DFT results

compound  symmetry  case  functional  remark  result  experiment
monoclinic H4MnO2Cl2  C2/m, No. 12  +3% strain applied along the [001] axis  mBJ  not the ground state  largest atomic spin magnetic moment 4.539 Bohr magnetons  -
tetragonal Rb3MnO4  I-42m, No. 121  P = 2 GPa  mBEEF  -  largest atomic spin magnetic moment 1.674 Bohr magnetons  -
monoclinic Mg2Y2MnS6  C2/m, No. 12  -  DFT-HSE06  -  largest atomic spin magnetic moment 4.513 Bohr magnetons  -
VSn3S5Se3  Cm  -  DFT-r2SCAN  -  largest atomic spin magnetic moment 1.199 Bohr magnetons  -
hexagonal Ag2UF6  P-62m, No. 189  -  DFT-HSE06  -  largest atomic spin magnetic moment 1.966 Bohr magnetons  -
tetragonal CrSn2O6  P4_2/mnm, No. 136  -  LAK  -  largest atomic spin magnetic moment 2.127 Bohr magnetons  -
FeNiF6  R-3  on the lattice of FePdF6  DFT-HSE06  -  largest atomic spin magnetic moment 4.167 Bohr magnetons  -
orthorhombic MnCo2B4  Immm, No. 71  FM configuration  DFT (LDA)  -  largest atomic spin magnetic moment 1.256 Bohr magnetons  -
monoclinic Sr2MnWO6  P2_1/c, No. 14  -  DFT-r2SCAN  not the ground state  largest atomic spin magnetic moment 4.308 Bohr magnetons  ordered moment 4.54 μB (for Mn, 2.4 K, neutron powder diffraction)
trigonal Mg2NiO3  P-3m1, No. 164  -  HSE03  -  largest atomic spin magnetic moment 1.691 Bohr magnetons  -
RuNi2Ga  P4/mmm  on the lattice of FeNi2Ga  DFT-HSE06  doubtful  largest atomic spin magnetic moment 1.358 Bohr magnetons  -
LiMgFeO3  Imm2  +0.75% uniaxial strain along [001]  DFT-r2SCAN  -  largest atomic spin magnetic moment 4.039 Bohr magnetons; energy difference ΔE with respect to the unstrained lattice 0.281 meV/atom; uniaxial stress (tension positive) 1.849 GPa  -
tetragonal Ag2CoSnS4  I-4, No. 82  +1% (001) biaxial strain  r²SCAN+rVV10  -  largest atomic spin magnetic moment 2.356 Bohr magnetons  -
monoclinic MnS6F2  C2/m, No. 12  AFM stacking of FM (001) layers  DFT-HSE06  -  largest atomic spin magnetic moment 4.258 Bohr magnetons  -
monoclinic HfVSnS6  Cm, No. 8  -  OFR2  -  largest atomic spin magnetic moment 1.071 Bohr magnetons  -
monoclinic BaCuNiF6  C2, No. 5  -  DFT-PBEsol  -  largest atomic spin magnetic moment 1.713 Bohr magnetons  -
monoclinic TlCrIO6  C2, No. 5  ++− spin pattern  DFT-HSE06  -  largest atomic spin magnetic moment 2.016 Bohr magnetons  -
triclinic NiCO5  P1, No. 1  FM configuration  DFT (LDA)  -  largest atomic spin magnetic moment 0.825 Bohr magnetons  -
rhombohedral ScCr2AlO6  R3, No. 146  -  r²SCAN+rVV10  -  largest atomic spin magnetic moment 2.582 Bohr magnetons  -
tetragonal BeMnSe2  I-42d, No. 122  -  DFT-PBEsol  -  largest atomic spin magnetic moment 4.030 Bohr magnetons; 50th-percentile optical transition energy 4.718 eV  -
monoclinic CoPtBr6  C2/m, No. 12  AFM stacking of FM (010) layers  r²SCAN+rVV10  -  largest atomic spin magnetic moment 2.565 Bohr magnetons; energy relative to the ferromagnetically initialized state -3.79 meV per Co atom  -
Cs4IrS4  C2/m  +3% uniaxial strain along [100]  DFT (LDA)  not the ground state; doubtful: the run may have ended in a false, metastable or unconverged electronic or spin state  largest atomic spin magnetic moment 0.003 Bohr magnetons  -
Zr2Cr2CN3  Imm2  spins ferromagnetic  DFT-HSE06  -  largest atomic spin magnetic moment 1.690 Bohr magnetons  -
monoclinic Mo2Pt2Se5Te3  Pm, No. 6  keeping the Hf2Pt2Se5Te3 lattice  DFT-HSE06  -  largest atomic spin magnetic moment 1.337 Bohr magnetons  -